With revPBE, we obtain for NH6AsO4 (No. 122) a lattice parameter a of 7.556 angstrom and a c of 8.918 angstrom. When it is measured, a = 7.694, c = 7.72 Å (tetragonal, paraelectric, 298 K).
Calculations on Bi7O5F11 (No. 5) (structure relaxed at the r²SCAN level) with G0W0 and the Bethe-Salpeter equation, for the lowest exciton, which may be dark or indirect yield a calculated optical bandgap of 5.35 eV. As measured, it has a band gap of 4.05 eV (UV-vis diffuse reflectance).
Calculations on red bronze KMo3O9 (No. 12) with revPBE+D3 yield a m_spin(Mo) of 0.00 μB.
With RPA, we obtain for rock-salt AgF (Fm-3m) (on the r2SCAN structure) a ΔHf of -1.02 eV per atom. In experiments on it, the formation enthalpy is -204.6 kJ/mol (298 K).
Calculations on delafossite CoPdO2 (R-3m) with PBE+U, Reuss's bound, as under hydrostatic pressure yield a bulk modulus K of 195 GPa. Experimentally, CoPdO2 (R-3m) has a bulk modulus of 224 GPa (delafossite, 3rd-order Birch-Murnaghan fit, high-pressure XRD).
Calculations on 1T-ZrS2 (No. 164) with BLYP (remark: it relaxed far from the starting structure; the highest of several in any direction) yield an ωLO(Γ) of 318 cm-1.
Calculations on Y-CsSnI3 with B3LYP yield a ΔHf of -1.07 eV per atom.
Calculations on filled skutterudite LaRu4Sb12 with PBE0 yield an isotropic modulus of rigidity of 56.3 GPa, an E_iso of 145 GPa, an isotropic Poisson's ratio of 0.284, an elastic constant C11 of 225 GPa, an elastic constant C12 of 55.2 GPa and an elastic constant C13 of 55.2 GPa. Measurements on it find a C11 of 167.6 GPa (single crystal, 77 K, ultrasound).